Within GGA-PBEsol, rhombohedral NiCu2Mn2O6 (space group R3) is found to have a ρ of 6.144 g/cc, an average nearest-neighbor distance ⟨dNN⟩ of 1.953 angstrom, a lattice parameter a of 4.937 angstrom, a unit-cell edge length c of 15.05 angstrom and an average nearest-neighbor distance at the 11-coordinate Cu site of 2.439 angstrom. Within r²SCAN, rhombohedral ZnHg3STe3 (space group R3m) is found to have a ρ of 7.164 g/cc, an average nearest-neighbor distance ⟨dNN⟩ of 2.669 angstrom, a lattice parameter a of 4.457 angstrom, a unit-cell edge length c of 43.74 angstrom and an average nearest-neighbor distance at the 4-coordinate Zn site of 2.682 angstrom. Within GGA-PBEsol, tetragonal Gd2NiAl4Si2 (space group I4/mmm) is found to have a ρ of 5.566 g/cc, an average nearest-neighbor distance ⟨dNN⟩ of 2.601 angstrom, a lattice parameter a of 4.090 angstrom, a unit-cell edge length c of 19.16 angstrom and an average nearest-neighbor distance at the 9-coordinate Gd site of 2.988 angstrom. Within HSE, orthorhombic ordered Cs0.5Rb0.5O (space group Aem2) (C2 order with 50% unlike pairs) is found to have a ρ of 4.238 g/cc and an average nearest-neighbor distance ⟨dNN⟩ of 2.194 angstrom. Within GGA-PBEsol, NiAlSn (space group I4mm) is found to have a ρ of 6.793 g/cc, an average nearest-neighbor distance ⟨dNN⟩ of 2.575 angstrom, a lattice parameter a of 2.968 angstrom, a unit-cell edge length c of 11.34 angstrom and an average nearest-neighbor distance at the 14-coordinate Ni site of 2.924 angstrom. Within GGA-PBEsol, trigonal Cs2AgCoCl6 (space group P-3m1) is found to have a ρ of 3.855 g/cc, an average nearest-neighbor distance ⟨dNN⟩ of 2.552 angstrom, a lattice parameter a of 7.043 angstrom, a unit-cell edge length c of 6.470 angstrom and an average nearest-neighbor distance at the 9-coordinate Cs site of 3.530 angstrom. Within r²SCAN, trigonal FePbTeO6 (space group P-31m) is found to have a ρ of 5.983 g/cc, an average nearest-neighbor distance ⟨dNN⟩ of 1.958 angstrom, a lattice parameter a of 5.127 angstrom and a unit-cell edge length c of 11.86 angstrom. orthorhombic Br (space group Cmce) was studied in r²SCAN+D3(BJ), where its ρ equals 4.248 g/cc, its average nearest-neighbor distance ⟨dNN⟩ equals 2.354 angstrom, its lattice parameter a equals 6.860 angstrom, its cell parameter along the b axis equals 4.193 angstrom, its unit-cell edge length c equals 8.686 angstrom and its avg. 1NN shell distance (Br site) equals 2.354 angstrom. When Br (Cmce) is measured, the density is 4.05 g/cm³ (orthorhombic, 123 K) and a = 6.657, b = 4.554, c = 8.707 Å (170 K, diffraction, on the paper's own axes). rhombohedral Mn4Co8Pb3Si (space group R-3m) was studied in r²SCAN, where its ρ equals 10.54 g/cc, its average nearest-neighbor distance ⟨dNN⟩ equals 2.472 angstrom, its lattice parameter a equals 4.192 angstrom, its unit-cell edge length c equals 41.66 angstrom and its average nearest-neighbor distance at the 8-coordinate Pb site equals 2.615 angstrom. Within r²SCAN, orthorhombic ScAuGa (space group Imm2) is found to have a ρ of 9.400 g/cc, an average nearest-neighbor distance ⟨dNN⟩ of 2.683 angstrom, a lattice parameter a of 4.391 angstrom, a cell parameter along the b axis of 6.597 angstrom, a unit-cell edge length c of 7.602 angstrom and a smallest separation between any gold atom and another atom of 2.547 angstrom. hexagonal ordered Hf3Al0.5Ga0.5 (space group P-6m2) was studied in r²SCAN, where its ρ equals 12.11 g/cc, its average nearest-neighbor distance ⟨dNN⟩ equals 2.995 angstrom, its lattice parameter a equals 6.105 angstrom, its unit-cell edge length c equals 4.962 angstrom and its average nearest-neighbor distance at the 14-coordinate Hf site equals 3.227 angstrom. Within GGA-PBEsol, cubic Co3RhAl4 (space group Im-3m) is found to have a ρ of 6.822 g/cc, an average nearest-neighbor distance ⟨dNN⟩ of 2.484 angstrom, a lattice parameter a of 5.736 angstrom and an average nearest-neighbor distance at the 8-coordinate Rh site of 2.484 angstrom. orthorhombic Li2HgSnS2Se2 (space group Fmm2) was studied in HSE, where its ρ equals 4.710 g/cc, its average nearest-neighbor distance ⟨dNN⟩ equals 2.470 angstrom, its lattice parameter a equals 8.131 angstrom, its cell parameter along the b axis equals 8.287 angstrom, its unit-cell edge length c equals 11.62 angstrom and its average nearest-neighbor distance at the 4-coordinate Sn site equals 2.471 angstrom. double perovskite Sr2AlTaO6 (+1% biaxial strain in the (110) plane) was studied in r²SCAN, where its ρ equals 6.627 g/cc, its average nearest-neighbor distance ⟨dNN⟩ equals 2.093 angstrom, its smallest first-neighbour distance of aluminum equals 1.917 angstrom, its longest Al bond length in the first coordination shell equals 1.940 angstrom and its out-of-plane strain ε⊥ for the (110) orientation equals -0.580 %. Within r²SCAN, rhombohedral Mg3CdHfO6 (space group R3m) is found to have a ρ of 5.281 g/cc, an average nearest-neighbor distance ⟨dNN⟩ of 1.965 angstrom, a lattice parameter a of 3.417 angstrom, a unit-cell edge length c of 42.91 angstrom and an average nearest-neighbor distance at the 5-coordinate Hf site of 2.009 angstrom. Within HSE, In4SnS4 (space group Pa-3) is found to have a ρ of 4.724 g/cc, an average nearest-neighbor distance ⟨dNN⟩ of 2.546 angstrom, a lattice parameter a of 12.57 angstrom and an average nearest-neighbor distance at the 3-coordinate S site of 2.529 angstrom. As measured, In4SnS4 (cubic) has a density of 4.981 g/cm³ (calculated from X-ray cell).